DFT results

Crystal; Symmetry; System; Method; Remark; Result; observed
ISbTe; C2/m, monoclinic; -; r2SCANh; -; "lattice parameter a 14.318 Å; lattice parameter b 4.283 Å; c-axis length 9.617 Å; angle between the a and c axes 129.99 degrees"; a = 13.698, b = 4.229, c = 9.191 Å (monoclinic, single crystal, single-crystal XRD, on the paper's own axes)
TeCl4; C2/c; -; r2SCAN+D4; -; formation energy from the elements -0.78 eV/atom; formation enthalpy -322.8 kJ/mol (298 K)
cubic BaF2; -; -; r2SCAN+D3; of the electrons alone, at long wavelengths; "refractive index 1.51; birefringence 0.000"; refractive index 1.4 (at 10000 nm)
antigorite (H62Mg48O147Si34); -; -; r2SCAN+D4; -; volume per atom 9.9 Å³ per atom; -
rock-salt ClNa; Fm-3m, cubic; on the r2SCAN structure; r2SCAN's gap plus its shift to 300 K, by r2SCAN's harmonic phonons, and in part a learned potential's expansion of a structure that it relaxed and DFT didn't; -; theoretical energy gap 5.17 eV; band gap 8.7 eV (single crystal, direct)
BiCdClO2; P2_1/m, monoclinic; -; r²SCAN; -; formation energy from the elements -1.38 eV/atom; -
A15 Nb3Sn; Pm-3n; -; HSE06; -; net spin moment 0.18 μB per atom; -
KTP-type O5PTiTl; -; -; revPBE+D3; D3 may have made this false; clamped-ion dielectric permittivity ε(∞) 4.47; -
CdI2-type GeI2; -; -; r2SCAN0; -; theoretical smallest direct band-gap energy E_g,dir 3.60 eV; band gap 2.59 eV (optical measurement)
α-BiB3O6; C2; -; HSE06, corrected for spin-orbit coupling; -; theoretical smallest direct band-gap energy E_g,dir 5.07 eV; -
Cl7Nb3Se5; P2_1/m, monoclinic; -; r2SCAN0; -; formation energy from the elements -1.26 eV/atom; -
H2Mg7O16Si4; C2, monoclinic; -; HSE06; -; "lattice parameter a 10.208 Å; lattice parameter b 11.603 Å; c-axis length 5.668 Å; angle between the a and c axes 126.40 degrees"; -